* monoclinic Pd<sub>3</sub>PtTe<sub>8</sub> in C2/m: r2SCAN+D3(BJ) volume 24 Å³/atom
* tetragonal WNbO<sub>4</sub> (110) surface in I4<sub>1</sub>md, 9.8 Å slab: HSE06 (remark: doubtful) electron affinity 4.8 eV
* monoclinic Zn<sub>2</sub>Cu<sub>4</sub>Ge<sub>2</sub>SeS<sub>3</sub>Te<sub>4</sub> in Cm: PBEsol volume 23 Å³/atom
* Sc2Sb2Se3Te3 in Cm, sheet, 3 layers: r2SCAN+D3(BJ) (remark: doubtful) work function 4.0 eV
* trigonal Pb<sub>2</sub>MgS<sub>3</sub> (10-10) surface in P-3m1, 13.8 Å slab: PBEsol electron affinity 4.0 eV
* triclinic Re<sub>2</sub>SeTe<sub>3</sub> in P-1, isolated sheet, layer number N = 1: HSE06+D3 computed smallest direct gap 1.779 eV
* tetragonal Ru<sub>2</sub>Ti<sub>3</sub> in P4/mmm: HSE12 computed band gap 0.0 eV
* cubic NiLiK<sub>2</sub>F<sub>6</sub> in Fm-3m, Cs incorporated on the K sublattice, 1 of 6 replaced: PBEsol largest spin moment on one atom 0.887 μB
* CsKCdPbO4 in P2/m: r2SCAN (remark: doubtful) hole mass (harmonic mean over directions) 1.221 m_e
* WC-type molybdenum mononitride in P-6m2, Sc incorporated on the Mo sublattice, doped with 5.56% scandium: r2SCAN lattice constant a 2.870 Å, lattice constant c 2.836 Å, mean distance from the doped site to its 6 nearest neighbours 2.211 Å, change in volume per atom 0.374 %
* orthorhombic HoSI in Pmmn: rVV10+SOC magnetic moment 1.3 μB/atom
* orthorhombic PtRb<sub>2</sub>Te<sub>2</sub> (100) surface in Immm, 4.0 Å slab: BEEF-vdW (remark: doubtful: it includes the strain energy of another functional's geometry) surface energy 0.5 J/m2
* orthorhombic MoTa<sub>2</sub>Ti in Immm, W incorporated on the Ta sublattice, 1 of 18 replaced: r2SCAN+rVV10 (remark: doubtful: it includes the strain energy of another functional's geometry) substitution energy -0.1 eV
* Y2NiAl8 in P4/mmm, neutral Al vacancy (site 2 of 3), 33-atom cell: r2SCAN density of states within about 0.4 eV of the Fermi level 0.308 states/eV per atom
* monoclinic AlGaAs<sub>2</sub> in Cm, neutral Al-site vacancy, relative to the pure elements, supercell of 40 atoms: LDA (remark: doubtful: it includes the strain energy of another functional's geometry) formation energy 1.8 eV
* tetragonal NiCoMo<sub>2</sub> in I4/mmm: PBEsol volume 13 Å³/atom
* Pt4NiCo5 in Cmmm: PET-OMat-S (machine-learned potential) volume 13 Å³/atom
* rhombohedral Pd<sub>2</sub>PtTe<sub>3</sub>Se<sub>3</sub> in R3, isolated sheet, 2 ML: LDA (remark: doubtful) density of states within about 0.2 eV of the Fermi level 0.253 states/eV per atom
* NaCl-type indium monotelluride, Pt incorporated on the In sublattice, 1 of 16 replaced: HSE06 density of states within about 0.4 eV of the Fermi level 0.375 states/eV per atom
* Mg2Pd2Ga3 in C2/m: PBEsol bulk modulus 93 GPa
* Pt2SSe2Te in P21, sheet, 4 layers: r2SCAN+rVV10 hole mass (harmonic mean over directions) 0.809 m_e
* tetragonal SnZrHf in P4/nmm: HSE06 density of states within about 0.2 eV of the Fermi level 0.550 states/eV per atom
* orthorhombic Pd<sub>3</sub>Ta (100) surface in Pmmn, 9.1 Å slab: PBEsol density of states within about 0.2 eV of the Fermi level 0.706 states/eV per atom
* triclinic InLiI<sub>4</sub>O<sub>12</sub> in P-1: HSE06+D3 computed band gap 4.8 eV [expt.: band gap 4.27 eV (optical diffuse reflectance)]
* Hf4Ti2CN5 in P1, neutral C-on-N antisite (site 3 of 5), 24-atom cell, from the pure elements: HSE06 (remark: doubtful: it includes the strain energy of another functional's geometry) formation energy 1.1 eV
* tetragonal Mo<sub>3</sub>Ta<sub>5</sub> in I4mm, Zr incorporated on the Ta sublattice (site 1 of 4), 1 of 20 replaced: TM (remark: doubtful: it includes the strain energy of another functional's geometry) substitution energy 0.6 eV
* monoclinic HgRbF<sub>2</sub>Br (110) surface in P2<sub>1</sub>/m, 7.8 Å slab: r2SCAN ionization potential 7.0 eV
* TiMnTe8 in P422: PBEsol energy of mixing from TiTe4 and MnTe4 in the P4/mcc structure 10.25 meV/atom, Poisson's ratio (Hill average) 0.330
* tetragonal Ta<sub>5</sub>HfC<sub>6</sub> in P4/mmm, neutral Ta-site vacancy (site 1 of 3), relative to the pure elements, supercell of 48 atoms: BEEF-vdW (remark: doubtful: it includes the strain energy of another functional's geometry) formation energy 3.9 eV
* cubic WV<sub>6</sub>Ge in Pm-3, neutral Ge on the vanadium site, 32-atom simulation cell: HSE06 density of states within about 0.4 eV of the Fermi level 0.620 states/eV per atom
* CdHgS2 in P-4m2: LDA (remark: doubtful: it includes the strain energy of another functional's geometry) formation energy -0.5 eV/atom
* Hf2ZrSeTe5 in P3m1, Bi substituting for Hf (next to 6 Te), 1 in 8: optB88-vdW density of states within about 0.4 eV of the Fermi level 0.276 states/eV per atom